formula & space group & case & experiment & method & remark & result \\
\hline
Ni2GeO4 & Fd-3m & +2% biaxial strain in the (001) plane, other dimensions held & unstrained Ni2GeO4 (cubic, Fd-3m): ordered moment = 2.2 μB (for Ni, 4.2 K) & PBEsol0 & - & highest spin moment of any atom 1.733 Bohr magnetons; E(ε) − E(0) 11.64 meV/atom; mean biaxial stress (tension positive) 9.194 GPa \\
Sr₈CoIrAu₂ & No. 139 & - & - & HSEsol & doubtful & highest spin moment of any atom 2.123 Bohr magnetons \\
Sr₂ScRuO₆ & No. 225 & cell parameters taken from Ba₂ScRuO₆ & unstrained Sr2ScRuO6 (P21/c): ordered moment = 1.97 μB (for Ru, 3 K, neutron powder diffraction) & mBEEF & - & highest spin moment of any atom 2.056 Bohr magnetons \\
LiSrCuCl₆ & No. 149 & - & - & TM & - & highest spin moment of any atom 0.768 Bohr magnetons \\
CaMn₂As₂ & No. 164 & +1% (0001) biaxial strain & - & HSE06 & not the ground state & highest spin moment of any atom 4.602 Bohr magnetons; E(ε) − E(0) 1.862 meV/atom; mean biaxial stress (tension positive) 1.279 GPa \\
RbCeS₂ & No. 166 & [11̄00] axis strained by +2.4%, remaining dimensions unchanged & - & PBEsol+SOC & - & highest spin moment of any atom 0.879 Bohr magnetons; largest absolute orbital contribution to an atom's magnetic moment 0.705 Bohr magnetons \\
Lu₂CrAuC & No. 123 & at 4 GPa & - & r²SCAN & doubtful: differences from other cells or methods may come from unequal k-meshes, smearings or other settings & highest spin moment of any atom 2.373 Bohr magnetons \\
FeAuF6 & R-3 & -1.6% biaxial strain in the (10-10) plane & - & PBEsol & - & highest spin moment of any atom 3.483 Bohr magnetons; E(ε) − E(0) 1.144 meV/atom; mean biaxial stress (tension positive) -0.779 GPa \\